{"compound": "Hg2PuF8", "space_group": "I-4, No. 82", "method": "r²SCAN+U", "V/N [Å³ per atom]": 15.1}
{"compound": "Ca2ScO3", "space_group": "Immm, No. 71", "method": "r²SCAN", "V/N [Å³ per atom]": 12.6}
{"compound": "Sr6IrN", "space_group": "C2/m, No. 12", "method": "r²SCAN+rVV10", "V/N [Å³ per atom]": 37.4}
{"compound": "Sr6PtAg2N", "space_group": "P2_1/c, No. 14", "method": "r²SCAN", "V/N [Å³ per atom]": 31.7}
{"compound": "Ba2MnBr6", "space_group": "P2_1/c, No. 14", "method": "r²SCAN+U+rVV10", "V/N [Å³ per atom]": 32.1}
{"compound": "iron(II) hydrazinium sulfate", "space_group": "P-1, No. 2", "method": "r²SCAN+U+rVV10", "V/N [Å³ per atom]": 8.5, "expt.": "volume = 8.78 Å³/atom (120 K, diffraction)"}
{"compound": "LiTl3In2I6", "space_group": "C2/m, No. 12", "method": "r²SCAN+rVV10", "V/N [Å³ per atom]": 38.7}
{"compound": "Na2OsCl6", "space_group": "R-3, No. 148", "method": "r²SCAN+rVV10", "V/N [Å³ per atom]": 23.5}